The (11-20) surface of rhombohedral MgRh4Zr3 [R-3m, no. 166] (11.4 Å slab) was studied in HSE03, where its calculated E_gap equals 0.00 eV.
Within r2SCAN, the (1 0 0) surface of tetragonal Ni2P2Sr [I4/mmm, no. 139] (15.6 Å slab) is found to have a calculated E_gap of 0.00 eV. As measured, bulk Ni2P2Sr (Immm) has a band gap of 0 eV (a metal, no gap).
Within HISS, the (1 0 0) surface of orthorhombic AsPSr2Zn [Cmc21, no. 36] (6.3 Å slab) is found to have a calculated E_gap of 0.90 eV.
A (110) film of TaNiGa (about 12 Å thick, with Sn for the outermost Ga) was studied in HSE06, where its calculated E_gap equals 0.00 eV.
Within HSEsol, the (11-20) surface of Ga4AlP5 [R3m] (3.8 Å film) is found to have a calculated E_gap of 2.65 eV.
Within HSE06, tetragonal BMo4Si [P4/mcc, no. 124] is found to have a calculated E_gap of 0.00 eV.
Within vdW-DF-C09, a (101)-oriented slab of AgMgSc4 (thickness: approx. 13 Å) is found to have a calculated E_gap of 0.00 eV.
Within r2SCANh, monoclinic Br3ClH8La4 [Pm, no. 6] is found to have a calculated E_gap of 3.30 eV.
Within HSE06, rhombohedral Cd2Se3TeZn2 [R3m, no. 160] is found to have a calculated E_gap of 1.32 eV.
Within HISS+SOC, orthorhombic CeO4Sr2 [Pbam, no. 55] is found to have a calculated E_gap of 4.89 eV.
Within HISS+SOC, the (0 0 1) surface of monoclinic O4PbSe [P21/c, no. 14] (3.5 Å slab) is found to have a calculated E_gap of 5.53 eV. Experimentally, bulk O4PbSe (P21/c) has a band gap of 4.3 eV (powder, diffuse reflectance).
The (1 0 0) surface of tetragonal CrN2Nb2Ta [P4/nmm, no. 129] (9.2 Å slab) was studied in HSE06, where its calculated E_gap equals 0.00 eV.
IrCo3Ni2 [P3m1] was studied in HSE06, where its calculated E_gap equals 0.00 eV.
The (1 0 0) surface of orthorhombic BaS3 [Aea2, no. 41] (10.3 Å slab) was studied in LDA, where its calculated E_gap equals 0.97 eV. As measured, BaS3 (P-421m) has a band gap of 2.51 eV (nanostructure, diffuse reflectance).
The (1 1 0) surface of tetragonal BiTaTi2 [P4/mmm, no. 123] (12.3 Å slab) was studied in HISS, where its calculated E_gap equals 0.00 eV.
Within LDA, rhombohedral Au3InSn3 [R-3, no. 148] is found to have a calculated E_gap of 0.00 eV.
Within HISS, the (100) surface of NbW2Mo4 [I4mm] (7.9 Å film) is found to have a calculated E_gap of 0.00 eV.
Within LDA, the (11-20) surface of hexagonal PoSc [P63/mmc, no. 194] (8.0 Å slab) is found to have a calculated E_gap of 0.00 eV.
The (001) surface of KBH4 [P42/nmc] (9.8 Å film) was studied in HISS, where its calculated E_gap equals 7.51 eV.
Within BEEF-vdW, the (010) surface of In2Al2PSb3 [Cm] (8.7 Å film) is found to have a calculated E_gap of 1.07 eV.
Within CAM-B3LYP, orthorhombic Ga4S4SeTe [Imm2, no. 44] is found to have a calculated E_gap of 5.90 eV.
The (0 1 0) surface of orthorhombic MoNb2TaW2 [Cmmm, no. 65] (11.4 Å slab) was studied in r2SCAN+SOC, where its calculated E_gap equals 0.00 eV.
Within HSEsol, the (100) surface of NbCoP [Pnma] (12.1 Å film) is found to have a calculated E_gap of 0.00 eV.
The (11-20) surface of trigonal As2Be2LiNa [P-3m1, no. 164] (3.8 Å slab) was studied in sX-LDA, where its calculated E_gap equals 1.85 eV.
tetragonal HfIr2Sc [P4/mmm, no. 123] was studied in HISS, where its calculated E_gap equals 0.00 eV.
Within r2SCAN+rVV10, the (1 0 0) surface of orthorhombic CoO4V [Cmcm, no. 63] (8.1 Å slab) (remark: doubtful: the gap is so narrow that the bands may be crossed or inverted) is found to have a calculated E_gap of 0.03 eV.
The (11-20) surface of trigonal As2K3Na2Rb [P3m1, no. 156] (5.3 Å slab) was studied in LDA, where its calculated E_gap equals 0.20 eV.
Within HISS, the (1 1 1) surface of cubic Mg2NSc6 [Fm-3m, no. 225] (20.9 Å slab) is found to have a calculated E_gap of 0.00 eV.
Within HISS, a (110)-oriented slab of AgAuCaSr (≈8 Å thick, Ag → Cu substitution at the outermost Ag sites) is found to have a calculated E_gap of 0.00 eV.
Mg2ZnHgTe4 [Pm] was studied in DD-RSH-CAM, where its calculated E_gap equals 2.16 eV.
trigonal CaF6InLi [P3, no. 143] was studied in GW (G₀W₀@HSE06), where its calculated E_gap equals 8.72 eV.
Within HSE12, triclinic Cd2Li4S5SeSi2Te2 [P1, no. 1] is found to have a calculated E_gap of 2.99 eV.